| formula | symmetry | case | measured | functional | remark | result |
|---|---|---|---|---|---|---|
| YAuS₂ | R-3m, #166 | - | - | r2SCAN | - | E_form -1.50 eV/atom |
| Li₅Zr₂N₄ | P-3m1, #164 | - | - | r2SCAN | - | V/N 9.4 Å³ per atom |
| Cs2ScInBr6 | Fm-3m | - | - | r2SCAN+rVV10 | - | ρ 4.04 g/cm³; energy relative to competing phases 38 meV atom⁻¹; cohesive energy per atom 3.51 eV/atom |
| AgBiSCl₂ | Cmcm, #63 | temperature: 300 | - | Boltzmann equation in r2SCAN+rVV10 | - | average frequency-normalised phonon broadening at room temperature from r2SCAN including dispersion interactions 13.3 % |
| Ni₂P₃S | P-1, #2 | - | - | DD-r2SCANH | - | calculated electronic band gap 0.72 eV |
| TiP-type ZrAs | - | - | - | r2SCAN | - | ρ 6.73 g/cm³; energy relative to competing phases -221 meV atom⁻¹; cohesive energy per atom 5.61 eV/atom; DOS at E_F 0.34 per eV per atom |
| MgMoSi₂ | P4/mmm, #123 | - | - | r2SCAN+rVV10 | - | E_form -0.26 eV/atom |
| Ag2BaSiSe4 | I222 | - | - | r2SCAN | - | m_h* along the heaviest direction 0.551 m_e; vertical energy spacing from the valence band edge to the next band below 1.57 eV |
| CaCd₂Al₂ | I4/mmm, #139 | element: Ca | - | PET-MAD, harmonic (on a structure that the potential relaxed and DFT didn't) | - | MLIP-predicted lowest ω_opt(Γ) (< 0 if imaginary) 84 cm-1; maximum phonon frequency at Γ from a machine-learned interatomic potential (no NAC) 369 cm-1; lowest phonon frequency at cell-doubling wavevectors from a machine-learning potential (negative if imaginary) 47 cm-1; largest imaginary phonon frequency from a machine-learning potential (given as negative, 0 if none) 0 cm-1; MLIP maximum phonon frequency 378 cm-1; mean phonon frequency ⟨ω⟩ (MLIP) 154 cm-1 |
| Cd₂WO₄F₂ | Fmm2, #42 | - | - | r2SCAN+rVV10 | - | magnetic moment per atom 0.00 μB/atom |
| pseudobrookite Sc₂TiO₅ | - | - | - | r2SCAN | - | magnetic moment per atom 0.00 μB/atom |
| PtPS | P21/c | - | - | r2SCAN | without LO-TO splitting | ω_max(Γ) 506 cm-1 |
| NaSnAs | P63mc | - | - | r2SCAN+rVV10 | - | E_form -0.41 eV/atom |
| Ca₂HgAs₂ | Cmc2₁, #36 | - | - | r2SCAN+rVV10 | - | calculated E_P at the smallest direct gap 1.25 eV |
| rhombohedral KNbO₃ | R3m, #160 | - | - | r2SCAN | - | DOS effective mass of electrons m_de 2.40 m_e; electron effective mass in the lightest direction 0.91 m_e; m*_e along the heaviest axis 1.10 m_e; energy separation to the next conduction band at the CBM 0.00 eV; hole DOS mass 5.54 m_e; lowest hole effective mass in any crystal direction 2.00 m_e |
| Pd5HgP | P4/mmm | - | - | phonons alone in PBEsol, at 300 K | - | electron mean free path at room temperature 14.2 nm |
| Rb₃TaO₄ | Pnma, #62 | gap: HSE06, wavelength: 420, thickness: 500 | - | r2SCAN+rVV10 | - | calculated E_P at the smallest direct gap 0.00 eV |
| cinnabar (HgS) | P3₂21, #154 | - | electronic permittivity 7.9 (α, along c) | r2SCAN | - | ion-clamped dielectric constant 7.65 |
| NaLiSO₄ | I-4, #82 | - | - | HSE06 | - | calculated electronic band gap 7.74 eV |
| Pd₂HgP₂S₂ | P2₁/c, #14 | - | - | r2SCAN+rVV10 | - | magnetic moment per atom 0.00 μB/atom |
| ScIrSi₂ | Pnma, #62 | - | - | r2SCAN | - | E_form -0.94 eV/atom |
| BaGaSnH | P3m1, #156 | - | - | r2SCAN with independent particles and G0W0's gap, where absorption reaches 1 per μm | - | photon energy at α = 1 × 10⁴ cm⁻¹ 0.83 eV |
| AuTeSe | P2/c, #13 | - | - | r2SCAN+rVV10 | - | energy width of the hyperbolic regime 0.00 eV; C* 9; lightness L* 84; CIELAB a* -2; color coordinate b* 9; lowest of the three principal plasma energies 1.32 eV |
| cubic ReO3 | Pm-3m | - | resistivity 6.95 μΩ cm (300 K) | r2SCAN | - | electrical resistivity at 300 K 6.0 μΩ-cm |